First-principles data

Experiment gives AlN (P63mc) a volume of 10.43 Å³/atom (diffraction). Calculations on aluminum nitride with LDA yield a mean atomic volume of 10.1 Å³ per atom.

Experimentally, SiO2 (C2221) has a volume of 15.08 Å³/atom (diffraction). Calculations on orthorhombic tridymite (SiO2) (C2221) with PET-OMAD-S (machine-learned potential) yield a mean atomic volume of 15.3 Å³ per atom.

With PBEsol, we obtain for neutral hydrogen at an interstitial site in ordered Ge0.4Si0.6 (R-3m) (30-atom cell, Si-rich) an E_f of 1.30 eV.

With LDA+SOC, we obtain for a (001) film of LaSe (about 9 Å thick, with Sc for the outermost La) an electronic density of states near the Fermi level (within about 0.2 eV) of 0.684 states/eV per atom.

With PBEsol, we obtain for CaZn4Cu (Cmmm) a mean Zn–neighbor distance (6 nearest neighbors) of 2.579 Å.

Calculations on a (11-20) slab of FeMnSSe (R3m) (5.2 Å film) with PBEsol yield a total magnetic moment per atom of 1.34 μB per atom.

Calculations on ordered Hf0.5Zr0.5O2 (P-4m2) with r2SCAN yield a conduction-band effective mass of 0.90 m_0.

Calculations on ordered Al0.875Ga0.125Te0.5Se0.5 (R3m) with LDA (remark: doubtful: it includes the strain energy of another functional's geometry) yield a mixing enthalpy with respect to R3m Al2TeSe and R3m Ga2TeSe of 3.714 meV per atom.

Calculations on rock-salt ZnS (Fm-3m) with PBEsol (remark: doubtful) yield an electronic density of states near the Fermi level (within about 0.4 eV) of 0.127 states/eV per atom.

With EAM (force field), we obtain for WMo3 (Cmme) (remark: without LO-TO splitting) a highest optical phonon frequency at Γ of 283 cm⁻¹.

With PBE+rVV10L, we obtain for a (10-10) slab of NiAs-type titanium monosulfide (8.5 Å film) (remark: doubtful: it includes the strain energy of another functional's geometry) an E_surf of 1.37 J m-2.

With PBE, we obtain for SnBi2Se2S (Imm2) an electronic density of states near the Fermi level (within about 0.4 eV) of 0.463 states/eV per atom.

With PET-OMAD-S (machine-learned potential), we obtain for ZrPtGe2 (Pmn2_1) (remark: without LO-TO splitting) a highest optical phonon frequency at Γ of 238 cm⁻¹.

With PBEsol, we obtain for a (001) slab of PtNi2 (P2/m) (12.5 Å film) an electronic density of states near the Fermi level (within about 0.2 eV) of 1.675 states/eV per atom, a spin polarization around the Fermi energy of -65.18 % and a largest single-site spin moment (m_max) of 0.791 μB.

With PET-OMAD-S (machine-learned potential), we obtain for ZrTiN (Cmmm) a mean atomic volume of 13.8 Å³ per atom.

With PBE+D3, we obtain for Cd4SeS3 (P-43m) a mean atomic volume of 26.2 Å³ per atom.

Calculations on the (010) surface of HfTiSi2 (P21/m) (7.4 Å film) with PBEsol (remark: doubtful: it includes the strain energy of another functional's geometry) yield an E_surf of 2.10 J m-2.

Calculations on a (110) slab of ordered TiGa0.5Al0.5 (Pmmm) (4.6 Å film) with PBE yield an E_surf of 1.68 J m-2.

Calculations on the (001) surface of IrTe2 (Pa-3) (13.1 Å film) with PBE yield a ⟨d_NN⟩ of 2.644 Å, a film thickness measured between the outermost atomic centers of 11.59 Å and a shortest interatomic distance of 2.590 Å.

With MACE-MPA-0 (machine-learned potential), we obtain for Bi4Sb4Te11Se (Pm) (remark: doubtful: it includes the strain energy of another functional's geometry) a ΔH_f of -0.21 eV/atom.

Calculations on ordered W0.5Mo0.5Te2 (P2_1/m) with LDA yield an electronic density of states near the Fermi level (within about 0.4 eV) of 0.336 states/eV per atom.

Calculations on Se substituting for P in Ta2AsP (Imm2) (20% Se) with revTPSS (remark: doubtful: the average over energy may be far from the value at the Fermi level itself, and can even change the other way) yield an electronic density of states near the Fermi level (within about 0.4 eV) of 0.240 states/eV per atom.

Calculations on a (11-20) slab of Nb2CSb MAX phase (5.0 Å film) with r2SCAN+SOC yield an electronic density of states near the Fermi level (within about 0.2 eV) of 0.686 states/eV per atom.

With PBEsol, we obtain for the (100) surface of RbAuS (Cmcm) (9.9 Å film) a valence band maximum below the vacuum level of 4.14 eV.